Simulation summary

With r2SCAN, we obtain for LaNi (Cmcm) (+2% biaxial strain in the (001) plane) an a-axis length of 3.899 Å, a b lattice parameter of 11.22 Å, a unit cell dimension c of 4.214 Å, a ρ of 7.116 g/cm^3, an avg. NN distance rNN of 2.797 Å and a smallest first-neighbour distance of lanthanum of 2.952 Å. Experiment gives LaNi (Cmcm) a = 3.907, b = 10.81, c = 4.396 Å (on the paper's own axes).
Calculations on InGa2Al3N6 (P3m1) (-2.25% biaxial strain in the (0001) plane) with PBEsol yield an a-axis length of 3.126 Å, a unit cell dimension c of 15.84 Å, a ρ of 5.191 g/cm^3, an avg. NN distance rNN of 1.909 Å, a smallest first-neighbour distance of indium of 2.055 Å and a maximum distance from In to its first-shell neighbors of 2.160 Å.
With PBEsol, we obtain for Gd3CdO (R-3m) an a-axis length of 6.737 Å, a unit cell dimension c of 8.299 Å, a ρ of 9.166 g/cm^3, an avg. NN distance rNN of 2.583 Å, a smallest first-neighbour distance of cadmium of 3.368 Å and a maximum distance from Cd to its first-shell neighbors of 3.381 Å.
With r2SCAN+D3(BJ), we obtain for SnTi2Se6 (P-31m) an a-axis length of 6.356 Å, a unit cell dimension c of 6.041 Å, a ρ of 5.408 g/cm^3, an avg. NN distance rNN of 2.586 Å, a smallest first-neighbour distance of tin of 2.693 Å and a maximum distance from Sn to its first-shell neighbors of 2.693 Å.
With r2SCAN, we obtain for NiIrSr2 (R3m) an a-axis length of 4.183 Å, a unit cell dimension c of 24.36 Å, a ρ of 5.751 g/cm^3 and an avg. NN distance rNN of 2.769 Å.
With PBEsol, we obtain for Mn2Ca3N4 (C2/m) (moments aligned ferromagnetically) an a-axis length of 10.88 Å, a b lattice parameter of 3.290 Å, a ρ of 4.111 g/cm^3, an avg. NN distance rNN of 1.993 Å and an angle β between the conventional lattice vectors a and c of 128.1 deg.
Calculations on CoTa (Pm-3m) with PBEsol (remark: not the ground state) yield an a-axis length of 3.037 Å, a ρ of 14.22 g/cm^3, an avg. NN distance rNN of 2.630 Å, a smallest first-neighbour distance of tantalum of 2.630 Å and a maximum distance from Ta to its first-shell neighbors of 2.630 Å.
Calculations on C6H4ClNO (P21) (+1% biaxial strain in the (100) plane) with r2SCAN+D3(BJ) yield an a-axis length of 7.152 Å, a b lattice parameter of 3.774 Å, a unit cell dimension c of 11.51 Å, a ρ of 1.549 g/cm^3, an avg. NN distance rNN of 1.201 Å and a smallest first-neighbour distance of nitrogen of 1.220 Å.
Calculations on PbBa4SeI2 (P2/m) with r2SCAN yield an a-axis length of 8.523 Å, a b lattice parameter of 5.005 Å, a unit cell dimension c of 8.839 Å, a ρ of 5.084 g/cm^3, an avg. NN distance rNN of 3.449 Å and an angle β between the conventional lattice vectors a and c of 109.3 deg.
Calculations on Zn2PdCu3Ca (Fmm2) with r2SCAN yield an a-axis length of 5.003 Å, a b lattice parameter of 9.278 Å, a unit cell dimension c of 9.129 Å, a ρ of 7.333 g/cm^3, an avg. NN distance rNN of 2.538 Å and a smallest first-neighbour distance of palladium of 2.554 Å.
Calculations on C14H16Cu2N8S4 (P-1) (P = 1.5 GPa) with r2SCAN+D3(BJ) yield an a-axis length of 6.943 Å, a b lattice parameter of 8.169 Å, a unit cell dimension c of 8.602 Å, a ρ of 2.105 g/cm^3, an avg. NN distance rNN of 1.223 Å and a smallest first-neighbour distance of carbon of 1.078 Å. When C14H16Cu2N8S4 (P-1) is measured, a = 7.668, b = 8.251, c = 8.861 Å (100 K, X-ray diffraction, on the paper's own axes).
With HSE06, we obtain for Al4Ga3P6As (R3m) ((0001) plane strained biaxially by +2.4%) an a-axis length of 3.973 Å, a unit cell dimension c of 65.89 Å, a ρ of 3.196 g/cm^3, an avg. NN distance rNN of 2.378 Å, a smallest first-neighbour distance of arsenic of 2.442 Å and a maximum distance from As to its first-shell neighbors of 2.454 Å.